Compound  Symmetry  Case  Theory  Remark  Result  measured
Cd3Hg2SeTe4  I-4m2  -  SG4  -  Hill shear modulus 13.07 GPa; VRH Young's modulus 35.56 GPa; second-order elastic constant C11 65.41 GPa; second-order elastic constant C12 26.32 GPa; second-order elastic constant C13 37.14 GPa; second-order elastic constant C33 51.42 GPa  -
LaYRu2Si2  P4mm  -  HSE06  -  ΔE_f -0.96 eV/atom  -
Ba4CaTe5  I4/mmm  +2.4% biaxial strain in the (110) plane, other dimensions held  mBJ  -  theoretical minimum direct band gap 2.304 eV  -
In5GaAsP3Sb2  P1  -  HISS  -  volume per atom 27.5 A^3/atom  -
AlB3P2Sb2  Cmm2  -  r2SCAN  -  N(E) within ~0.2 eV of E_F 0.017 states/eV per atom; Hill shear modulus 77.55 GPa; VRH Young's modulus 186.5 GPa; Poisson's ratio (Voigt–Reuss–Hill average) 0.203; empirical-model Hv 11.71 GPa; polycrystalline longitudinal elastic wave velocity v_l 6.842 km/s  -
In2Te  R-3m  under 4 GPa pressure  r2SCAN  -  unit-cell edge length a 4.113 Å; c lattice constant 34.28 Å; volumetric mass density 7.086 g cm⁻³; ⟨d_NN⟩ 3.029 Å; d_min(In–first shell) 3.008 Å; longest In–neighbour distance in the first coordination sphere 3.075 Å  In2Te (phase not stated) at ambient pressure: density = 6.47 g/cm³
TiNb3C2P2  P3m1  -  optPBE-vdW  -  theoretical electronic band gap 0.00 eV  -
WVC2  P-6  -  MS-PBEl  -  volume per atom 10.6 A^3/atom  -
Ti3Co4Zn  R-3m  -  PBEsol  -  lowest optical phonon frequency at Γ (imaginary shown as negative) 140.4 cm^-1  -
Ba2LaSbO6  Fm-3m  -  HSE06  -  theoretical electronic band gap 5.91 eV  -
Ca2Rh3Cu  R-3m  -  PBEsol  -  second-order elastic constant C33 195.4 GPa; second-order elastic constant C44 45.44 GPa; Poisson's ratio (Voigt–Reuss–Hill average) 0.326; polycrystalline longitudinal elastic wave velocity v_l 5.069 km/s; aggregate shear-wave velocity V_S 2.573 km/s; Debye characteristic temperature from elastic data 334.7 K  -
In5As4Sb  R3m  -  LDA  doubtful: it includes the strain energy of another functional's geometry  ΔE_f -0.15 eV/atom  -
CoNiZnGa  I-4m2  -  PBEsol  -  lowest optical phonon frequency at Γ (imaginary shown as negative) 194.0 cm^-1  -
LaScPS  R3m  -  PET-OMAD-S (machine-learned potential)  without LO-TO splitting  highest optical phonon frequency at Γ 318 cm^-1  -
BaCaAg2Te2F2  P4mm  under 3 GPa pressure  PET-OMat-S (machine-learned potential)  -  volume per atom 22.2 A^3/atom  -
Ni7PdSi4  I-42m  -  PET-OMat-S (machine-learned potential)  -  volume per atom 12.9 A^3/atom  -
ZrSi3C4  R3m  at the lattice parameters of TiSi3C4  optB88-vdW  -  theoretical minimum direct band gap 1.077 eV  -
MgHgTe2  P-4m2  +1% biaxial strain in the (001) plane  BLYP  -  theoretical electronic band gap 0.49 eV  -
VMo2  I4/mmm  -  r2SCAN  -  volumetric mass density 9.104 g cm⁻³; ⟨d_NN⟩ 2.671 Å; unit-cell edge length a 3.091 Å; c lattice constant 9.269 Å; average nearest-neighbor distance at the 14-coordinate Mo site 2.855 Å  -
cotunnite hafnium oxide  -  -2.4% isotropic strain within the (001) plane  MS-B86bl  -  volume per atom 9.6 A^3/atom  unstrained HfO2 (P21/c): volume = 11.53 Å³/atom (diffraction)
tellurium trioxide  P6322  -  r2SCAN  -  unit-cell edge length a 4.761 Å; c lattice constant 4.444 Å; volumetric mass density 6.685 g cm⁻³; ⟨d_NN⟩ 1.925 Å  TeO3 (amorphous): density = 5075 kg/m³
PdTa2S4Se2  C2/m  -  r²SCAN+D3(BJ)  -  lowest optical phonon frequency at Γ (imaginary shown as negative) 65.56 cm^-1  -
In2GaAlAs4  P-4m2  at the lattice parameters of In2GaAlSb4  PET-OMat-S+D3(BJ) (machine-learned potential)  without LO-TO splitting  highest optical phonon frequency at Γ 283 cm^-1  -
Ga3BAs4  P-4m2  at the lattice parameters of Ga3BP4  PET-MAD-S 1.6+D3(BJ) (machine-learned potential)  without LO-TO splitting  highest optical phonon frequency at Γ 649 cm^-1  -
In2Ga4NP4As  P1  -  LC-ωPBE  -  theoretical electronic band gap 5.76 eV  -
TiSnPtS6  R3  +2.4% isotropic strain within the (0001) plane  PBEsol+DMFT  -  highest long-lived on-site d-electron moment in the paramagnetic (PM) phase 0.000 μ_B; largest instantaneous d-shell magnetic moment 1.390 μ_B  -
Cd2ScBiO6  R3  -  r2SCAN  -  lowest optical phonon frequency at Γ (imaginary shown as negative) 93.32 cm^-1  -
Y3Pt2Ga  P4/mmm  -  PBEsol  without LO-TO splitting  highest optical phonon frequency at Γ 193 cm^-1  -
SnGe4  Imma  -  vdW-DF-cx  doubtful: it includes the strain energy of another functional's geometry  ΔE_f 0.04 eV/atom  -
Fe6AlGe  P4/mmm  -  PBEsol  -  aggregate shear-wave velocity V_S 3.194 km/s; Debye characteristic temperature from elastic data 470.5 K  -
Mg2PdNi  P4/mmm  -  PBEsol  -  ρ_0λ along c 8.282 10⁻¹⁶ Ω m²  -
ScGaAl2N4  R3m  +0.75% isotropic strain within the (0001) plane  HSE06  -  theoretical minimum direct band gap 3.852 eV  -